First-principles data

At the DFT (r2SCAN) level, HfSnGeSiO8 in I-4 (1 + 1 superlattice) (remark: doubtful) shows a hole eff. mass (directional harmonic avg.) of 1.425 m0. At the vdW-DF-cx level, hafnium tetrachloride in P2/c (remark: doubtful) shows a hole eff. mass (directional harmonic avg.) of 1.764 m0. At the PBE+D3(BJ) level, tungsten disulfide in P63/mmc shows a hole eff. mass (directional harmonic avg.) of 0.634 m0. When WS2 (single layer, P63/mmc) is measured, the hole mass is 0.4 m_e (monolayer, film, 110 K, ARPES). At the DFT-PBE level, GaAlSc2N4 in Cm (1:1 superlattice) shows a hole eff. mass (directional harmonic avg.) of 0.425 m0. According to DFT-PBEsol, CsRbCu2S4 in C2/m (2 + 2 superlattice) (remark: doubtful) has a hole eff. mass (directional harmonic avg.) of 3.123 m0. At the PW91 level, ZnCdC2O6 in R32 (2 + 2 superlattice) shows a hole eff. mass (directional harmonic avg.) of 2.134 m0. At the DFT (LDA) level, Sn2Ge2SSe3 in Pm (4 + 4 superlattice) shows a hole eff. mass (directional harmonic avg.) of 0.240 m0. At the DFT-PBE level, MgCdO2 in P-4m2 shows a hole eff. mass (directional harmonic avg.) of 0.653 m0. At the DFT-PBE level, InAlSc2N4 in I-4m2 (1:1 superlattice) shows a hole eff. mass (directional harmonic avg.) of 0.681 m0. According to DFT (r2SCAN), LiRbSe in P4/nmm has a hole eff. mass (directional harmonic avg.) of 0.986 m0. At the GLLB-SC level, tin carbide in P63mc shows a hole eff. mass (directional harmonic avg.) of 0.195 m0. According to DFT-PBEsol, PbFCl-type BaFI (remark: doubtful) has a hole eff. mass (directional harmonic avg.) of 0.867 m0. According to DFT-PBE, TaNbN2 in Imm2 (1 + 1 superlattice) has a hole eff. mass (directional harmonic avg.) of 0.178 m0. At the GLLB-SC level, AlGaAsP in Pm (1:1 superlattice) shows a hole eff. mass (directional harmonic avg.) of 0.293 m0. According to PBE+D3(BJ), PbSiC2 in P63mc has a hole eff. mass (directional harmonic avg.) of 0.261 m0. At the DFT-PBEsol level, ZnMgSr2F8 in P4/mmm (2:2 superlattice) shows a hole eff. mass (directional harmonic avg.) of 2.027 m0.